{"compound": "LuNbSi", "space_group": "P4/nmm, #129", "method": "rSCAN", "calculated band gap [eV]": 0.0}
{"compound": "Mg2YCu9", "space_group": "R-3m", "method": "DFT-HSE06", "formation energy [eV/atom]": -0.2}
{"compound": "CaNi2P4", "space_group": "Fddd", "system": "(100) surface, 5.1 Å film", "method": "HISS", "density of states within about 0.2 eV of the Fermi level [states/eV per atom]": 0.286}
{"compound": "(100)-oriented Ti₃TaW₄ surface", "space_group": "Cmm2, #35", "system": "slab thickness = 6.3 Å", "method": "HISS", "density of states within about 0.2 eV of the Fermi level [states/eV per atom]": 0.746}
{"compound": "RbLaS₂", "space_group": "R3̄m, #166", "system": "neutral La vacancy, 28 atoms/cell", "method": "GW (G0W0 from r2SCAN)", "remark": "doubtful: a single step from semilocal orbitals may not be sound here", "calculated widest gap near the Fermi level [eV]": 3.262, "calculated gap between filled and empty levels [eV]": 0.758, "experiment": "RbLaS2 (R-3m): optical gap = 3.84 eV (at room temperature, from photoluminescence excitation spectra, on an Eu-doped single crystal)"}
{"compound": "(110)-oriented Hf₄NbC₂N₃ surface", "space_group": "I4mm, #107", "system": "slab thickness = 4.5 Å", "method": "DFT-r2SCAN", "mean distance to the nearest neighbour [Å]": 2.179, "distance between the film's outermost nuclei [Å]": 2.451, "shortest distance between two atoms [Å]": 2.122}
{"compound": "CuZnAs", "space_group": "F4̄3m, #216", "method": "DFT-r2SCAN", "density of states within about 0.2 eV of the Fermi level [states/eV per atom]": 0.225, "mean Fermi velocity [10⁵ m/s]": 8.057}
{"compound": "(110)-oriented Lu₂Zr₂O₇ surface", "space_group": "C2/m, #12", "system": "slab thickness = 10.9 Å", "method": "SevenNet-l3i5+D3(BJ) (machine-learned potential)", "surface energy [J/m2]": 1.3}
{"compound": "Au₇Bi", "space_group": "Fm3̄m, #225", "system": "substitutional Sb on the Bi site, 1/4 substitution", "method": "PET-OMAD-S (machine-learned potential)", "substitution energy [eV]": -0.2}
{"compound": "(010)-oriented Ti₂TaMo₆ surface", "space_group": "C2/m, #12", "system": "slab thickness = 19.8 Å", "method": "rMS-RPBEl", "remark": "doubtful: it includes the strain energy of another functional's geometry", "surface energy [J/m2]": 2.8}
{"compound": "(010)-oriented RhPt₂Ge₄ surface", "space_group": "C2/m, #12", "system": "slab thickness = 8.4 Å", "method": "DFT-PBEsol", "density of states within about 0.2 eV of the Fermi level [states/eV per atom]": 0.414}
{"compound": "(110)-oriented MnCoPtAl surface", "space_group": "F4̄3m, #216", "system": "slab thickness = 8.4 Å", "method": "DFT-r2SCAN", "density of states within about 0.2 eV of the Fermi level [states/eV per atom]": 0.353, "largest spin moment on one atom [μB]": 4.024}